crystal	space group	system	functional	enthalpy of formation [eV atom⁻¹]	measured
Sn5Pt8Rh15	R-3m	-	r2SCAN	-0.2	-
ZnMgCa2As2Se	R3m	-	r2SCAN	-1.4	-
Ca2Cs3F7	I4/mmm	-	r²SCAN+rVV10	-3.4	-
Nd6O7Se2	P2/m	-	r2SCAN	-3.4	-
NaSr7O7F	P213	-	PBEsol	-2.8	-
NpTl2O4	I4/mmm	-	r2SCAN	-2.1	-
NiTaWO6	P42nm	-	r2SCAN	-2.3	-
Hg6PtLa	Cmmm	-	r2SCAN	-0.3	-
Sr8LiNaSi2S8	C2	-	r²SCANh	-2.0	-
Ti6Al4Bi	P4/nmm	-	r2SCAN	-0.4	-
Al7Os5Sc	I4mm	-	r2SCAN	-0.6	-
delta-AuSn	P63/mmc	-	r²SCAN+rVV10	-0.1	formation enthalpy -30.5 kJ/mol (at 273 K, by metal solution calorimetry)
Sc2Te2Se	Fddd	-	r2SCAN	-1.6	-
InIrTh	P-62m	-	r2SCAN	-0.9	-
InCs2Br5	Pnma	-	r²SCAN+rVV10	-1.6	-
Sc3YO6	Ia-3	-	HSE06	-3.7	-
Cu4ZrTe4	I-42m	-	r²SCAN+rVV10	-0.4	-
ScInS2	R-3m	-	r2SCAN	-1.5	-
Ni11Ta49Si12	P422	-	r2SCAN	-0.4	-
ordered Sr0.25Ca0.75Se	R-3m	-	r²SCAN+rVV10	-2.3	-
Nb2GeN	Cmcm	-	r2SCAN	-0.7	-
PdMo2	P-1	-	r2SCAN	0.0	-
CuTi32C12N16	R32	NSP calculation	r2SCAN	-1.5	-
Sc2GdK3O6	C2/m	-	r2SCAN	-3.0	-